Calculated properties

DFT-PBEsol run on orthorhombic CaCl2 in Pnnm finished: bulk modulus B = 22 GPa
DFT-PBEsol run on Zn2SSe in P3m1, No. 156, ε_biax = +0.8% in the (0001) plane finished: bulk modulus B = 68 GPa
PET-OMat-S (machine-learned potential) run on ZrTiC2 in P4/nmm, No. 129, superlattice with a 2 + 2 repeat finished: bulk modulus B = 221 GPa
DFT-PBEsol run on RuAl2 in I4/mmm, No. 139 finished: bulk modulus B = 179 GPa
DFT-PBEsol run on Ba2PI in R-3m, No. 166 finished: bulk modulus B = 29 GPa
DFT-PBEsol run on Hf3TaB8 in P6/mmm finished: bulk modulus B = 279 GPa
PET-OMAD-S (machine-learned potential) run on KTaO3 in Pm-3m, at 2 GPa finished: bulk modulus B = 201 GPa [expt.: KTaO3 (Pm-3m) at ambient pressure: bulk modulus 230 GPa]
PET-OMAD-S (machine-learned potential) run on rock-salt lead(II) selenide finished: bulk modulus B = 48 GPa [expt.: bulk modulus 47.7 GPa (cubic, from elastic constants)]
DFT-r2SCAN run on Ta2VMoC2 in P3m1, No. 156 finished: bulk modulus B = 262 GPa
DFT-PBEsol run on TiAgNiAl in P4mm, No. 99 finished: bulk modulus B = 136 GPa
DFT-PBEsol run on zinc-blende GaAs in F-43m finished: bulk modulus B = 70 GPa [expt.: bulk modulus 75.5 GPa (zincblende, 300 K)]
DFT-PBEsol run on L10 CuPd in P4/mmm, No. 123 finished: bulk modulus B = 184 GPa
PET-MAD-S 1.6 (machine-learned potential) run on B2 RuGa finished: bulk modulus B = 187 GPa
DFT-PBEsol run on cubic BAs in F-43m, +2.25% biaxial strain in the (001) plane finished: bulk modulus B = 122 GPa [expt.: unstrained BAs (zinc blende, F-43m): bulk modulus 148 GPa]
PET-OMat-S (machine-learned potential) run on Ti2NbCN2 in I4mm, No. 107 finished: bulk modulus B = 261 GPa
DFT-PBEsol run on GaAlP2 in P-4m2, No. 115, ε_biax = -1% in the (001) plane finished: bulk modulus B = 90 GPa
DFT-PBEsol run on rock-salt strontium selenide in Fm-3m, No. 225, -0.75% strain applied along the [001] axis finished: bulk modulus B = 47 GPa [expt.: unstrained SrSe (Fm-3m): bulk modulus 46.7 GPa (298 K, isothermal)]
MACE-MPA-0 (machine-learned potential) run on WRuSi in F-43m, No. 216 finished: bulk modulus B = 269 GPa
DFT-PBEsol run on MoGeSi in Fdd2 finished: bulk modulus B = 194 GPa
PET-OMAD-S (machine-learned potential) run on NaLi2Co3O6 in C2/m, No. 12 finished: bulk modulus B = 154 GPa
DFT-PBEsol run on Cu3Al2GaO6 in C2/m, No. 12 finished: bulk modulus B = 177 GPa
DFT-PBEsol run on B2 cobalt aluminide in Pm-3m, No. 221 finished: bulk modulus B = 194 GPa [expt.: bulk modulus 162 GPa (CsCl type)]
DFT-PBEsol run on BaSrNBr in P2/m, No. 10 finished: bulk modulus B = 46 GPa
PET-OMAD-S (machine-learned potential) run on Zn3In2 in R-3m, No. 166 finished: bulk modulus B = 51 GPa
DFT-PBEsol run on hafnium disulphide in P2_1/c, No. 14 finished: bulk modulus B = 76 GPa [expt.: HfS2 (P-3m1): bulk modulus 31.9 GPa]
DFT-PBEsol run on Ti2MoCN2 in P3m1, No. 156 finished: bulk modulus B = 308 GPa
PBE+D3(BJ) run on zinc silicon nitride in R3m, No. 160 finished: bulk modulus B = 178 GPa
PBE+D3(BJ) run on H2CdO2 in P-3m1, No. 164 finished: bulk modulus B = 48 GPa [expt.: bulk modulus 37.6 GPa (powder, 300 K, X-ray diffraction in a diamond anvil cell)]
DFT-PBEsol run on Zr2N2S in P-3m1, +1% biaxial strain in the (0001) plane finished: bulk modulus B = 160 GPa
DFT-PBEsol run on Sn2GeSi in P-4m2, No. 115, +1% strain applied along the [001] axis finished: bulk modulus B = 55 GPa
DFT-PBEsol run on Ga4SbP3 in P-43m, No. 215 finished: bulk modulus B = 73 GPa
DFT-PBEsol run on MgAg in R-3m, No. 166 finished: bulk modulus B = 73 GPa [expt.: MgAg (beta', Pm-3m): bulk modulus 64.8 GPa (single crystal, 350 K, from single-crystal elastic constants)]